Computed values

rev-vdW-DF2 gives ZnIn₃Te₅ (P3m1, #156) a mean atomic volume of 34.3 Å³/atom.
r2SCAN predicts that aluminium arsenate (I4₁md, #109) has a mean atomic volume of 9.0 Å³/atom. Measurements on AlAsO4 (P3121) find a volume of 13.68 Å³/atom (diffraction).
r2SCAN+U gives LiNd₅Cu₂Ta(SO₄)₆(TeO₃)₆ (P1, #1) a mean atomic volume of 13.9 Å³/atom.
r2SCAN gives Be₂GeSiN₄ (Pmn2₁, #31) a mean atomic volume of 8.7 Å³/atom.
r2SCAN predicts that CoGeTe (Pbca, #61) has a mean atomic volume of 17.8 Å³/atom.
r2SCAN predicts that NaInN (P6₃/mmc, #194) has a mean atomic volume of 19.5 Å³/atom.
r2SCAN gives Ta₁₀O₁₁ (P4/mmm, #123) a mean atomic volume of 12.9 Å³/atom.
r2SCAN+rVV10 gives Hf₂N₂Te (P3̄m1, #164) a mean atomic volume of 16.2 Å³/atom.
r2SCAN gives Fe13O20 (P21/c) a mean atomic volume of 9.9 Å³/atom.
r2SCAN+rVV10 gives CsTi₁₈B₁₈O₆N₆ (P6̄2m, #189) a mean atomic volume of 10.3 Å³/atom.
r2SCAN gives NaLiMg₃W₅N₁₀ (Pm, #6) a mean atomic volume of 10.0 Å³/atom.
r2SCAN predicts that Mg₃V₉O₁₆ (P4̄m2, #115) has a mean atomic volume of 10.6 Å³/atom.
r2SCAN predicts that Nd28C2O41 (P-3) has a mean atomic volume of 15.6 Å³/atom.
r2SCAN gives Ta₄AlC₃ MAX phase a mean atomic volume of 12.8 Å³/atom. Measurements on Ta4AlC3 (P63/mmc) find a volume of 12.64 Å³/atom (293 K, diffraction).
r2SCAN gives Ir₈Si (Cmmm, #65) a mean atomic volume of 14.4 Å³/atom.
r2SCAN predicts that Mg₂CoNi₃ (P6₃/mmc, #194) has a mean atomic volume of 12.9 Å³/atom.
LDA gives Pt4CuAl (Cm) a mean atomic volume of 13.9 Å³/atom.
r2SCAN gives Sc₈InSe₃S₉ (P3̄m1, #164) a mean atomic volume of 24.3 Å³/atom.
r2SCAN predicts that V3Ru (Fm-3m) has a mean atomic volume of 13.1 Å³/atom.
r2SCAN predicts that Ru₂NbO₆ (Cmmm, #65) has a mean atomic volume of 11.0 Å³/atom.
r2SCAN0 gives PtSi15O32 (C2) a mean atomic volume of 7.7 Å³/atom.
r2SCAN predicts that SrPbYTaO₆ (R3, #146) has a mean atomic volume of 14.4 Å³/atom.
r2SCAN gives BeGaAl₂GeN₅ (C222₁, #20) a mean atomic volume of 10.1 Å³/atom.
r2SCAN gives LaTa₃N₆ (P2₁/m, #11) a mean atomic volume of 11.9 Å³/atom.
HSE06 predicts that Na₂ZnGeO₄ (Pc, #7) has a mean atomic volume of 13.4 Å³/atom. In the lab, Na2ZnGeO4 (Pc) shows a volume of 13.26 Å³/atom (diffraction).
r2SCAN predicts that Cu₁₂Co₂Te₁₃ (P1, #1) has a mean atomic volume of 24.5 Å³/atom.
r2SCAN predicts that Ba₂Ti₇O₁₀ (I4/mmm, #139) has a mean atomic volume of 12.8 Å³/atom.
r2SCAN predicts that BaNb₂O₃ (I4/mmm, #139) has a mean atomic volume of 15.5 Å³/atom.
r2SCAN predicts that CuNiO2 (C2/m) has a mean atomic volume of 9.5 Å³/atom.
r2SCAN gives BaRu₂Al₉ (P6/mmm, #191) a mean atomic volume of 19.3 Å³/atom.
vdW-DF3-opt2 predicts that In₃W₂Se₇ (P6̄, #174) has a mean atomic volume of 25.5 Å³/atom.
r2SCANh gives Ag₄₇RhS₂₄ (Amm2, #38) a mean atomic volume of 20.6 Å³/atom.